Formula & Space group & Case & Theory & Remark & Result & expt. \\
\hline
orthorhombic Li2ZnGeS4 & Pmn2_1 & - & r2SCAN meta-GGA & doubtful & electron effective mass 0.33 m_e & - \\
rhombohedral Al3S2 & R-3m & - & GGA-PBEsol & - & volume 16.8 Å³/atom & - \\
tetragonal CaPtGa6 & P4/mmm & - & PET-OMAD-S (machine-learned potential) & - & formation energy -0.47 eV/atom & - \\
orthorhombic TaMnIr2 & Pmmm & (001) plane strained biaxially by +1.5% & GGA-PBEsol & not the ground state & density of states within about 0.4 eV of the Fermi level 0.843 states/eV per atom; largest spin moment on one atom 2.025 μB; energy relative to the unstrained cell 8.830 meV/atom; mean in-plane stress, positive in tension 6.624 GPa & - \\
HfTa3Nb3C7 & R3m & at 7.5 GPa & GGA-PBEsol & - & computed band gap 0.00 eV & - \\
monoclinic BiO2 & C2/c & - & BEEF-vdW & - & shear modulus (Hill average) 29.97 GPa; Young's modulus (Hill average) 74.81 GPa; Poisson's ratio (Hill average) 0.248; longitudinal speed of sound in a polycrystal 3.190 km/s; transverse speed of sound in a polycrystal 1.847 km/s & - \\
tetragonal SrCu2S4 & I4_1/a & - & MACE-MPA-0 (machine-learned potential) & without LO-TO splitting & highest zone-center phonon 352 cm-1 & - \\
tetragonal Fe5Si7 & I4mm & - & r2SCAN meta-GGA & - & formation energy -0.10 eV/atom & - \\
Sn2HfSiO6 & R3 & - & HSE12 & - & computed band gap 3.03 eV & - \\
orthorhombic MgCd3S3Se & Pmmm & - & HSE06 hybrid DFT & - & computed band gap 0.86 eV & - \\
hexagonal ZrAgZn & P-62m & [0001]–[1-100] shear strain: +3.6% & WC & - & density of states within about 0.2 eV of the Fermi level 0.814 states/eV per atom & - \\
tetragonal Pb5Bi2O2 & P4/mmm & - & DFT-LDA & - & density of states within about 0.2 eV of the Fermi level 0.096 states/eV per atom & - \\
trigonal AlPSiS & P3m1 & - & PET-OMAD-S+D3(BJ) (machine-learned potential) & - & formation energy -0.52 eV/atom & - \\
orthorhombic Sr2Au3Ag4 & Fmmm & +0.75% axial strain in the [001] direction & HSE06 hybrid DFT & - & volume 22.3 Å³/atom & - \\
trigonal V3MnGa2C2 & P-3m1 & P-3m1 ordered phase, 0% dissimilar pairs & PET-OMat-S (machine-learned potential) & - & energy relative to the P3m1 order -5.610 meV/atom & - \\
orthorhombic YIn3AlN5 & Imm2 & - & DD-PBE0 & - & computed band gap 1.28 eV & - \\
B20 CrGe & P2_13 & (001) plane strained biaxially by -3% & rSCAN & - & magnetic moment 0.89 μB/atom & - \\
fluorite-type PtSn2 & Fm-3m & (111) plane strained biaxially by -1.5% & r2SCAN+SOC & - & volume 22.4 Å³/atom & unstrained PtSn2 (Fm-3m): volume 22.25 Å³/atom (diffraction) \\
monoclinic C5FeS5 & C2/c & - & r2SCAN+rVV10 & - & hole mass (harmonic mean over directions) 2.010 m_e & - \\
TaSn3S8 & P-3m1 & - & DFT-LDA & - & density of states within about 0.4 eV of the Fermi level 0.191 states/eV per atom & - \\
rhombohedral BaCrF6 & R-3m & ferromagnetic (10-10) planes stacked antiferromagnetically & GGA-PBEsol & - & largest spin moment on one atom 1.890 μB; energy relative to the ferromagnetic start 23.04 meV per Cr atom & - \\
trigonal Ni5Co2SiGe3 & P3m1 & - & MACE-MPA-0 (machine-learned potential) & - & bulk modulus 162 GPa & - \\
cubic MnNbCo4 & F-43m & - & DFT-LDA & doubtful: it includes the strain energy of another functional's geometry & formation energy -0.04 eV/atom & - \\
Nb2CoIrNi8 & P-4m2 & - & GGA-PBEsol & - & computed band gap 0.00 eV & - \\